Computed values

## AuSb2GaTe5 (No. 164), P-3m1 ordered phase, 0% dissimilar pairs
DFT-LDA results
remark: doubtful: it includes the strain energy of another functional's geometry
energy relative to the P3m1 order: 10.69 meV/atom

## ZrS2 (No. 29)
HSE06 hybrid DFT results
calculated smallest direct gap: 2.027 eV

## In5Cu2 (No. 139)
GGA-PBEsol results
density of states within about 0.2 eV of the Fermi level: 0.448 states/eV per atom

## PbIn2P2 (No. 63), under uniaxial strain of -0.8% in the [100] direction
GGA-PBE results
remark: doubtful: the k-mesh, or the interpolation on it, may be too coarse
density of states within about 0.2 eV of the Fermi level: 0.286 states/eV per atom

## Mo2VHf (No. 10)
PET-OMat-S (machine-learned potential) results
lowest optical phonon at the zone centre (negative if imaginary): 121.0 cm⁻¹

## Y2In3Al2N7 (R3m)
PET-OMAD-S+D3(BJ) (machine-learned potential) results
volume: 12 Å³/atom

## Ru3LuC (No. 221), (110) in-plane biaxial strain of -1.2%
GGA-PBEsol results
volume: 13 Å³/atom

## Si3GeN4SeO (No. 1)
CHGNet 0.3.0+D3(BJ) (machine-learned potential) results
volume: 13 Å³/atom

## Zr5C2P3 (No. 166)
DFT-LDA results
formation energy: -1.2 eV/atom

## KNO3 phase IV, (001) in-plane biaxial strain of +3%
DFT-LDA results
energy relative to the unstrained cell: 1.900 meV/atom
mean in-plane stress, positive in tension: 0.964 GPa

## ordered Mg0.5Zn0.5O (No. 166), -4.5% biaxial strain parallel to (0001), zero out-of-plane strain
GGA-PBE results
calculated band gap: 3.2 eV
experimental value: Mg0.5Zn0.5O (alloy): band gap 4.5 eV (film, metastable solid solution)

## CuAgCo2 (No. 10), (001) in-plane biaxial strain of +0.75%
GGA-PBEsol results
density of states within about 0.2 eV of the Fermi level: 1.073 states/eV per atom
mean Fermi velocity: 2.908 10⁵ m/s
spin polarisation near the Fermi level: -70.08 %
largest spin moment on one atom: 1.682 μB
energy relative to the unstrained cell: 1.534 meV/atom
mean in-plane stress, positive in tension: 2.735 GPa

## Zr6CN5 (P2/m)
PET-OMat-S (machine-learned potential) results
formation energy: -1.7 eV/atom

## Cr2MgO4 (No. 141)
PBE+U results
lattice constant a: 6.005 Å
lattice constant c: 8.424 Å
experimental value: a = 5.894, c = 8.315 Å (5.7 K, synchrotron X-ray powder diffraction)

## Pb7S4Se3 (No. 166), R-3m ordered phase, 29% dissimilar pairs
GGA-PBE results
volume: 28 Å³/atom

## TiCo (No. 221), constrained to the CoFe lattice
LAK results
remark: doubtful
spin polarisation near the Fermi level: 68.66 %

## Ti2PbBaO6 (No. 107), (001) in-plane biaxial strain of +0.8%
PET-OMat-S+D3(BJ) (machine-learned potential) results
energy relative to the unstrained cell: 1.081 meV/atom
mean in-plane stress, positive in tension: 1.731 GPa

## gray antimony (Sb), ε = +1.5% along [0001], all other strain components zero
PET-OMat-S (machine-learned potential) results
lowest optical phonon at the zone centre (negative if imaginary): 119.4 cm⁻¹

## tausonite (TiSrO3)
AM05 results
remark: without LO-TO splitting
highest zone-center phonon: 529 cm-1
experimental value: highest zone-centre phonon 546.1 cm⁻¹ (cubic perovskite, single crystal, 300 K, FTIR reflectivity)

## In3Ga (Cmmm), at 2 GPa
DFT-LDA results
density of states within about 0.2 eV of the Fermi level: 0.409 states/eV per atom

## ordered InP0.25As0.75 (No. 160), under uniaxial strain of -1.2% in the [11-20] direction
r2SCAN meta-GGA results
lattice constant c: 42.07 Å
density: 5.370 g/cm³
mean distance to the nearest neighbour: 2.604 Å
shortest distance from P to its first shell of neighbours: 2.561 Å
longest distance from P to its first shell of neighbours: 2.598 Å
mean transverse strain: 0.324 %

## GeHfO4 (P21)
DFT-LDA results
remark: doubtful: it includes the strain energy of another functional's geometry
formation energy: -2.7 eV/atom

## Zr2VN3 (No. 139)
GGA-PBE results
density: 6.720 g/cm³
mean distance to the nearest neighbour: 2.176 Å
lattice constant a: 3.178 Å
lattice constant c: 13.48 Å
mean distance from the V site to its 6 nearest neighbours: 2.239 Å

## HfN (No. 194)
GGA-PBEsol results
volume: 12 Å³/atom
experimental value: HfN (Fm-3m): volume 11.53 Å³/atom (diffraction)

## ordered Hf0.25Zr0.75S2 (No. 111), at 6 GPa
HSE06@PBE results
calculated smallest direct gap: 2.034 eV

## NbHf5CN5 (No. 156), at 16 GPa
GGA-PBE results
volume: 11 Å³/atom

## CuNaO (No. 139), -3.6% biaxial strain parallel to (001), zero out-of-plane strain
RPBE results
calculated smallest direct gap: 1.465 eV

## Co3IrSi4 (R3)
GFN1-xTB (tight binding) results
remark: without LO-TO splitting
highest zone-center phonon: 386 cm-1

## Sn2Ni3Ag2 (No. 8)
LAK results
density of states within about 0.2 eV of the Fermi level: 0.570 states/eV per atom

## Cu3Au7 (No. 5), (100) in-plane biaxial strain of +3%
SevenNet-l3i5 (machine-learned potential) results
volume: 17 Å³/atom

## LaPO4 (P6222)
PBE0 results
calculated band gap: 7.9 eV
experimental value: LaPO4 (P21/c): optical gap 8.0 eV (host exciton creation energy near 10 K)

## elpasolite YNaCs2F6 (No. 225)
GGA-PBE results
shear modulus (Hill average): 16.57 GPa
Young's modulus (Hill average): 42.21 GPa
elastic constant C11: 49.69 GPa
elastic constant C12: 21.85 GPa
elastic constant C44: 18.61 GPa